First-principles data

[DFT-LDA] ZrTiSe4 (P-3m1): N(E) within ~0.2 eV of EF = 0.244 states/eV per atom, Voigt–Reuss–Hill shear modulus = 30.84 GPa, isotropic Young's modulus in the Voigt–Reuss–Hill (VRH) scheme = 75.52 GPa, elastic tensor component C11 = 119.1 GPa, elastic tensor component C12 = 25.84 GPa, elastic tensor component C13 = 17.56 GPa
[GGA-PBE] LiCd7 (P-6m2): N(E) within ~0.2 eV of EF = 0.281 states/eV per atom
[PBE+U] Fe4TiMnO8 (Imm2): ΔEf = -2.06 eV/atom
[r²SCAN] cotunnite (lead chloride) (Pnma), +1.6% uniaxial strain along [100], other dimensions held: strain energy per atom = 0.830 meV per atom, stress along the uniaxial loading direction (positive for tension) = 0.606 GPa
[LAK] TaOS (Pmn21), at 1.5 GPa: N(E) within ~0.2 eV of EF = 0.451 states/eV per atom
[GGA-PBEsol] Co3Pd3In2Bi2 (Pmm2), +2% biaxial strain in the (010) plane: N(E) within ~0.2 eV of EF = 0.811 states/eV per atom, degree of spin polarisation around EF = -27.19 %, largest on-site spin moment = 1.387 μ_B, strain energy per atom = 11.10 meV per atom, average in-plane normal stress (+ tensile, − compressive) = 4.803 GPa
[GGA-PBEsol] rock-salt gallium nitride: polycrystalline transverse sound velocity = 4.559 km s⁻¹, θD^el = 712.0 K; vs experiment: GaN (P63mc): transverse speed of sound 4.444 km/s (single crystal, average of measured single-crystal elastic constants), Debye temperature 600 K (298 K)
[PET-MAD-S 1.6 (machine-learned potential)] germanium dioxide (GeO2) (I-4m2), -1% biaxial strain in the (100) plane: strain energy per atom = 0.469 meV per atom, average in-plane normal stress (+ tensile, − compressive) = -0.359 GPa
[GGA-PBEsol] Na2SrSiS4 (P-42c): ΔEf = -1.20 eV/atom
[PET-OMAD-S+D3(BJ) (machine-learned potential)] AlB5N6 (P-62m), +4.5% biaxial strain in the (0001) plane, other dimensions held: strain energy per atom = 105.2 meV per atom, average in-plane normal stress (+ tensile, − compressive) = 36.49 GPa
[HSE03] hexagonal iron selenide: magnetic moment per atom = 1.97 μ_B/atom
[PBE+D3] InGaS2 (P-6m2), on the lattice of InGaSe2 (remark: without LO-TO splitting): maximum zone-center phonon frequency (no LO-TO splitting) = 311 cm^-1